Simulation summary

CuCrS2 (R3m), Mn substituting for Cr, 1 in 7 by r2SCANh => theoretical largest eigenvalue gap in the neighborhood of the Fermi level 0.794 eV, theoretical ε(lowest unoccupied) − ε(highest occupied) 0.000 eV, cell spin magnetic moment 22 μB, maximum site-projected spin moment 4.169 μB [expt.: CuCrS2 (R3m): band gap 0.83 eV (nanostructure, UV-vis-NIR absorption)]
ordered Sn₀.₇₅Ge₀.₂₅O₂ (Immm), neutral oxygen self-interstitial, 24-atom supercell by PBE+D3(BJ) => theoretical largest eigenvalue gap in the neighborhood of the Fermi level 1.153 eV, theoretical ε(lowest unoccupied) − ε(highest occupied) 1.153 eV
tetragonal BiOBr (P4/nmm), neutral O interstitial, 24-atom cell by rev-vdW-DF2 => theoretical largest eigenvalue gap in the neighborhood of the Fermi level 2.028 eV, theoretical ε(lowest unoccupied) − ε(highest occupied) 2.028 eV [expt.: undoped BiOBr (P4/nmm): band gap 2.6 eV (approximate value)]
ordered Si₀.₅Ge₀.₂₅Sn₀.₂₅ (R3m) by PBE0 => theoretical largest eigenvalue gap in the neighborhood of the Fermi level 1.033 eV, theoretical ε(lowest unoccupied) − ε(highest occupied) 1.033 eV
ordered Sn₀.₂₅Si₀.₇₅ (R3), aluminum incorporated on the tin sublattice (site 3 of 3), 1-in-6 replacement by r2SCAN+rVV10 => theoretical largest eigenvalue gap in the neighborhood of the Fermi level 0.388 eV, theoretical ε(lowest unoccupied) − ε(highest occupied) 0.000 eV
In5GaP6 (P3m1), Sn substituting for In (site 4 of 5), 6.67% Sn by PBE+D3(BJ) => theoretical largest eigenvalue gap in the neighborhood of the Fermi level 0.253 eV, theoretical ε(lowest unoccupied) − ε(highest occupied) 0.000 eV
CaCsH₃ (R3̄m), neutral calcium-site vacancy, (111) biaxial strain ε = -1% (indexed on the ordered crystal's axes), 45 atoms per cell by PBE => theoretical largest eigenvalue gap in the neighborhood of the Fermi level 2.863 eV, theoretical ε(lowest unoccupied) − ε(highest occupied) 0.000 eV
SnZr₂SrBa₂O₉ (Cmmm), chlorine incorporated on the oxygen sublattice (site 2 of 4), 1-in-18 replacement by r2SCAN+rVV10 => theoretical largest eigenvalue gap in the neighborhood of the Fermi level 2.784 eV, theoretical ε(lowest unoccupied) − ε(highest occupied) 0.000 eV
Ga2TeSe (Cm), neutral Te vacancy (site 1 of 3), 36-atom cell by PBE+D3(BJ) => theoretical largest eigenvalue gap in the neighborhood of the Fermi level 0.673 eV, theoretical ε(lowest unoccupied) − ε(highest occupied) 0.673 eV [expt.: GaTe0.5Se0.5 (alloy, monoclinic, C2/m): band gap 1.8 eV (nanostructure, photoluminescence)]
GeC7 (P-43m), neutral C vacancy (next to 3 C and 1 Ge), 32-atom cell by mBJ => theoretical largest eigenvalue gap in the neighborhood of the Fermi level 1.839 eV, theoretical ε(lowest unoccupied) − ε(highest occupied) 0.000 eV
ordered Ga₀.₇₅Al₀.₂₅As (Amm2), bismuth incorporated on the arsenic sublattice (next to 4 Ga), 1-in-16 replacement by HSE06@PBE => theoretical largest eigenvalue gap in the neighborhood of the Fermi level 0.891 eV, theoretical ε(lowest unoccupied) − ε(highest occupied) 0.891 eV [expt.: Ga0.75Al0.25As (alloy, F-43m): band gap 1.81 eV (film, 300 K, direct, reflectivity)]
24R-SiC by optB86b-vdW => theoretical largest eigenvalue gap in the neighborhood of the Fermi level 1.758 eV, theoretical ε(lowest unoccupied) − ε(highest occupied) 1.758 eV [expt.: band gap 2.73 eV (24R, 8 K, exciton energy gap)]
Ta₂LuYO₈ (P2), neutral lithium interstitial, 24-atom supercell by r²SCAN => theoretical largest eigenvalue gap in the neighborhood of the Fermi level 4.521 eV, theoretical ε(lowest unoccupied) − ε(highest occupied) 0.000 eV
WMoSe4 (P-3m1), neutral H interstitial, 36-atom cell by r2SCAN+D3(BJ) => theoretical largest eigenvalue gap in the neighborhood of the Fermi level 0.729 eV, theoretical ε(lowest unoccupied) − ε(highest occupied) 0.000 eV [expt.: Mo0.5W0.5Se2 (monolayer, P63/mmc): optical gap 1.57 eV (monolayer, 300 K, photoluminescence)]
ordered GaSe₀.₅S₀.₅ (R3m) by PBE+D3 => theoretical largest eigenvalue gap in the neighborhood of the Fermi level 1.056 eV, theoretical ε(lowest unoccupied) − ε(highest occupied) 1.056 eV
Ti₂SrBaO₆ (Pmm2) by PBE => theoretical largest eigenvalue gap in the neighborhood of the Fermi level 1.905 eV, theoretical ε(lowest unoccupied) − ε(highest occupied) 1.905 eV [expt.: Ba0.5Sr0.5TiO3 (alloy, Pm-3m): optical gap 3.96 eV (film)]
ordered Ga₀.₅Al₀.₅N (P3m1), neutral aluminum-on-gallium antisite (site 2 of 2), 32-atom supercell by PBEsol+D3(BJ) => theoretical largest eigenvalue gap in the neighborhood of the Fermi level 2.765 eV, theoretical ε(lowest unoccupied) − ε(highest occupied) 2.765 eV
MgGeO₃ (C2/m), indium incorporated on the germanium sublattice, with 25% indium by r²SCAN => theoretical largest eigenvalue gap in the neighborhood of the Fermi level 2.909 eV, theoretical ε(lowest unoccupied) − ε(highest occupied) 0.000 eV [expt.: undoped MgGeO3 (Pbca): optical gap 5.68 eV (polycrystal, 295 K, diffuse reflectance)]
SnTiBa₂O₆ (Amm2), neutral barium-site vacancy, 30-atom supercell by PBEsol (remark: doubtful: the moment doesn't fit the electron count, so bands are partly filled on this k-mesh) => theoretical largest eigenvalue gap in the neighborhood of the Fermi level 2.093 eV, theoretical ε(lowest unoccupied) − ε(highest occupied) 0.000 eV
SnGeO4 (I-4m2), neutral Sn-on-Ge antisite, 30-atom cell by PBE+D3 => theoretical largest eigenvalue gap in the neighborhood of the Fermi level 0.757 eV, theoretical ε(lowest unoccupied) − ε(highest occupied) 0.757 eV
GaAl4As5 (Cm) by PBE => theoretical largest eigenvalue gap in the neighborhood of the Fermi level 1.119 eV, theoretical ε(lowest unoccupied) − ε(highest occupied) 1.119 eV
Li₂Si₂O₅ (Ccc2), nitrogen incorporated on the oxygen sublattice (2-fold site), 1-in-20 replacement by HSE06@PBE => theoretical largest eigenvalue gap in the neighborhood of the Fermi level 3.839 eV, theoretical ε(lowest unoccupied) − ε(highest occupied) 2.581 eV, cell spin magnetic moment 1 μB, maximum site-projected spin moment 0.258 μB
RbKAs2F12 (P-1), Si substituting for As, 1 in 4 by PBE0@PBE => theoretical largest eigenvalue gap in the neighborhood of the Fermi level 6.564 eV, theoretical ε(lowest unoccupied) − ε(highest occupied) 1.831 eV, cell spin magnetic moment 1 μB, maximum site-projected spin moment 0.126 μB
TiSi₂O₆ (C2), niobium incorporated on the titanium sublattice, 1-in-4 replacement by PBEsol0 => theoretical largest eigenvalue gap in the neighborhood of the Fermi level 4.431 eV, theoretical ε(lowest unoccupied) − ε(highest occupied) 2.349 eV, cell spin magnetic moment 1 μB, maximum site-projected spin moment 0.730 μB